{"compound": "Ti2CS MAX phase", "system": "(0001) in-plane biaxial strain of -1%", "method": "DFT-PBEsol", "average DOS within approximately ±0.2 eV of the Fermi level [states/eV per atom]": 0.223, "strain energy per atom [meV atom⁻¹]": 2.963, "mean biaxial stress (tension positive) [GPa]": -4.091}
{"compound": "GaAl2PN4", "space_group": "I-42m, No. 121", "system": "fixed GaAl2BN4 cell", "method": "DFT-PBE", "average DOS within approximately ±0.2 eV of the Fermi level [states/eV per atom]": 0.294}
{"compound": "WMoCSi", "space_group": "P3m1, No. 156", "method": "WC", "average DOS within approximately ±0.2 eV of the Fermi level [states/eV per atom]": 0.346, "Fermi velocity averaged over the Fermi surface [10⁵ m/s]": 4.384}
{"compound": "Li", "space_group": "Im-3m, No. 229", "system": "(001) in-plane biaxial strain of -1.5%", "method": "WC", "average DOS within approximately ±0.2 eV of the Fermi level [states/eV per atom]": 0.476, "Fermi velocity averaged over the Fermi surface [10⁵ m/s]": 8.429, "ħω_p (directional average) [eV]": 6.758, "Drude plasma frequency for light polarized in the basal plane [eV]": 6.777, "c-axis Drude plasma frequency [eV]": 6.722, "mean ρ0 × λ over crystal directions [10⁻¹⁶ Ω m²]": 9.381, "experiment": "unstrained Li (Im-3m): plasma energy 6.4 eV (by fitting optical data), plasma energy 6.4 eV (Drude fit to optical data)"}
{"compound": "HfZr2AlN4", "space_group": "I-4m2, No. 119", "method": "DFT-PBEsol", "average DOS within approximately ±0.2 eV of the Fermi level [states/eV per atom]": 0.203, "modulus of rigidity (Hill average) [GPa]": 173.0, "VRH Young's modulus [GPa]": 425.6, "elastic tensor component C11 [GPa]": 544.7, "elastic tensor component C12 [GPa]": 119.6, "elastic tensor component C13 [GPa]": 114.5}
{"compound": "Hf2NbC2N", "space_group": "I4mm, No. 107", "method": "TPSS", "average DOS within approximately ±0.2 eV of the Fermi level [states/eV per atom]": 0.283}
{"compound": "AlB2-type ZrB2", "system": "(10-10) in-plane biaxial strain of +0.5%", "method": "optB86b-vdW", "average DOS within approximately ±0.2 eV of the Fermi level [states/eV per atom]": 0.104, "strain energy per atom [meV atom⁻¹]": 0.879, "mean biaxial stress (tension positive) [GPa]": 2.912}
{"compound": "BaPb2As2", "space_group": "P-3m1, No. 164", "system": "fixed BaCd2As2 cell", "method": "DFT-PBEsol", "average DOS within approximately ±0.2 eV of the Fermi level [states/eV per atom]": 0.241}
{"compound": "VNbCS", "space_group": "R3m, No. 160", "method": "WC", "average DOS within approximately ±0.2 eV of the Fermi level [states/eV per atom]": 0.534, "Fermi velocity averaged over the Fermi surface [10⁵ m/s]": 3.515}
{"compound": "Nb3TaN4", "space_group": "P-6m2, No. 187", "method": "AM05", "average DOS within approximately ±0.2 eV of the Fermi level [states/eV per atom]": 0.193}
{"compound": "hcp Hf", "system": "shear strain of +4.5% between the [0001] and [11-20] directions", "method": "DFT-PBEsol", "average DOS within approximately ±0.2 eV of the Fermi level [states/eV per atom]": 0.821, "Fermi velocity averaged over the Fermi surface [10⁵ m/s]": 3.585, "ħω_p (directional average) [eV]": 4.194, "mean ρ0 × λ over crystal directions [10⁻¹⁶ Ω m²]": 13.40, "strain energy per atom [meV atom⁻¹]": 6.536, "τ_shear [GPa]": 2.179}
{"compound": "Ti", "space_group": "Fm-3m, No. 225", "method": "DFT (r2SCAN)", "average DOS within approximately ±0.2 eV of the Fermi level [states/eV per atom]": 1.558, "Fermi velocity averaged over the Fermi surface [10⁵ m/s]": 3.514, "modulus of rigidity (Hill average) [GPa]": 39.94, "VRH Young's modulus [GPa]": 107.1, "elastic tensor component C11 [GPa]": 137.0, "elastic tensor component C12 [GPa]": 99.45, "experiment": "Ti (P63/mmc): shear modulus 43.8 GPa (293 K, isotropic aggregate), Young's modulus 106 GPa (99.8-99.9% pure)"}
{"compound": "nickeline (NiAs)", "method": "DFT-PBEsol", "average DOS within approximately ±0.2 eV of the Fermi level [states/eV per atom]": 0.549, "Fermi velocity averaged over the Fermi surface [10⁵ m/s]": 5.812, "modulus of rigidity (Hill average) [GPa]": 53.54, "VRH Young's modulus [GPa]": 144.0, "elastic tensor component C11 [GPa]": 214.6, "elastic tensor component C12 [GPa]": 133.5}
{"compound": "LaB6", "space_group": "Pm-3m, No. 221", "method": "AM05", "average DOS within approximately ±0.2 eV of the Fermi level [states/eV per atom]": 0.128}
{"compound": "TiMoN2", "space_group": "P-6m2", "method": "WC", "average DOS within approximately ±0.2 eV of the Fermi level [states/eV per atom]": 0.580, "Fermi velocity averaged over the Fermi surface [10⁵ m/s]": 2.697}
{"compound": "L12 ScAl3", "system": "(110) in-plane biaxial strain of -1.5%", "method": "DFT (LDA)", "average DOS within approximately ±0.2 eV of the Fermi level [states/eV per atom]": 0.307, "Fermi velocity averaged over the Fermi surface [10⁵ m/s]": 7.437, "strain energy per atom [meV atom⁻¹]": 5.225, "mean biaxial stress (tension positive) [GPa]": -3.525}
{"compound": "Heusler ScPd2Sn", "space_group": "Fm-3m", "method": "DFT-PBEsol", "average DOS within approximately ±0.2 eV of the Fermi level [states/eV per atom]": 0.483, "Fermi velocity averaged over the Fermi surface [10⁵ m/s]": 4.929, "modulus of rigidity (Hill average) [GPa]": 35.63, "VRH Young's modulus [GPa]": 98.67, "elastic tensor component C11 [GPa]": 159.7, "elastic tensor component C12 [GPa]": 133.8}
{"compound": "B2 PdCu", "space_group": "Pm-3m, No. 221", "method": "AM05", "remark": "doubtful", "average DOS within approximately ±0.2 eV of the Fermi level [states/eV per atom]": 0.594}
{"compound": "ScN", "space_group": "Fm-3m, No. 225", "system": "fixed TiN cell", "method": "PW91", "average DOS within approximately ±0.2 eV of the Fermi level [states/eV per atom]": 0.039}
{"compound": "rock-salt HfC", "space_group": "Fm-3m, No. 225", "method": "DFT (LDA)", "average DOS within approximately ±0.2 eV of the Fermi level [states/eV per atom]": 0.144, "ħω_p (directional average) [eV]": 3.462, "mean ρ0 × λ over crystal directions [10⁻¹⁶ Ω m²]": 28.24}
{"compound": "A7 Sb", "method": "DFT-PBEsol", "remark": "doubtful: the k-mesh, or the interpolation on it, may be too coarse", "average DOS within approximately ±0.2 eV of the Fermi level [states/eV per atom]": 0.082}
{"compound": "CsCl-type RuAl", "method": "DFT-PBEsol", "average DOS within approximately ±0.2 eV of the Fermi level [states/eV per atom]": 0.778, "Fermi velocity averaged over the Fermi surface [10⁵ m/s]": 5.671, "ħω_p (directional average) [eV]": 7.867, "mean ρ0 × λ over crystal directions [10⁻¹⁶ Ω m²]": 5.529}
{"compound": "AlB2-type YB2", "method": "r2SCAN+rVV10", "average DOS within approximately ±0.2 eV of the Fermi level [states/eV per atom]": 0.283, "Fermi velocity averaged over the Fermi surface [10⁵ m/s]": 6.530}
{"compound": "TaWNb2", "space_group": "F-43m, No. 216", "method": "DFT-PBE", "average DOS within approximately ±0.2 eV of the Fermi level [states/eV per atom]": 1.092, "Fermi velocity averaged over the Fermi surface [10⁵ m/s]": 5.924}
{"compound": "TaNbC", "space_group": "P3m1, No. 156", "method": "DFT (r2SCAN)", "average DOS within approximately ±0.2 eV of the Fermi level [states/eV per atom]": 0.244, "Fermi velocity averaged over the Fermi surface [10⁵ m/s]": 4.095, "modulus of rigidity (Hill average) [GPa]": 131.3, "VRH Young's modulus [GPa]": 335.7, "elastic tensor component C11 [GPa]": 461.1, "elastic tensor component C12 [GPa]": 161.2}
{"compound": "Pt2Al3", "space_group": "P-3m1, No. 164", "method": "DFT (r2SCAN)", "average DOS within approximately ±0.2 eV of the Fermi level [states/eV per atom]": 0.164, "ħω_p (directional average) [eV]": 5.537, "Drude plasma frequency for light polarized in the basal plane [eV]": 6.065, "c-axis Drude plasma frequency [eV]": 4.292, "mean ρ0 × λ over crystal directions [10⁻¹⁶ Ω m²]": 17.30, "resistivity–mean free path product in the basal plane [10⁻¹⁶ Ω m²]": 14.41}
{"compound": "Heusler LuPd2In", "space_group": "Fm-3m, No. 225", "method": "LAK", "average DOS within approximately ±0.2 eV of the Fermi level [states/eV per atom]": 0.456, "Fermi velocity averaged over the Fermi surface [10⁵ m/s]": 7.619}
{"compound": "β-brass (CuZn)", "system": "+2% biaxial strain parallel to (111), zero out-of-plane strain", "method": "DFT (LDA)", "average DOS within approximately ±0.2 eV of the Fermi level [states/eV per atom]": 0.248, "Fermi velocity averaged over the Fermi surface [10⁵ m/s]": 12.94}
{"compound": "C15 ZrV2", "space_group": "Fd-3m, No. 227", "method": "DFT-PBEsol", "average DOS within approximately ±0.2 eV of the Fermi level [states/eV per atom]": 1.851, "modulus of rigidity (Hill average) [GPa]": 13.63, "VRH Young's modulus [GPa]": 39.68, "elastic tensor component C11 [GPa]": 175.2, "elastic tensor component C12 [GPa]": 139.0, "elastic tensor component C44 [GPa]": 11.26, "experiment": "Young's modulus 54.5 GPa (resonant ultrasound spectroscopy)"}
{"compound": "CuAl3", "space_group": "I4/mmm", "method": "DFT (r2SCAN)", "average DOS within approximately ±0.2 eV of the Fermi level [states/eV per atom]": 0.329, "Fermi velocity averaged over the Fermi surface [10⁵ m/s]": 12.77, "ħω_p (directional average) [eV]": 10.59, "Drude plasma frequency for light polarized in the basal plane [eV]": 10.78, "c-axis Drude plasma frequency [eV]": 10.21, "mean ρ0 × λ over crystal directions [10⁻¹⁶ Ω m²]": 6.141}
{"compound": "CaF2-type PtAl2", "method": "LAK", "average DOS within approximately ±0.2 eV of the Fermi level [states/eV per atom]": 0.376, "Fermi velocity averaged over the Fermi surface [10⁵ m/s]": 10.37}
{"compound": "WTiN", "space_group": "Pmn21, No. 31", "method": "DFT-PBE", "average DOS within approximately ±0.2 eV of the Fermi level [states/eV per atom]": 0.491}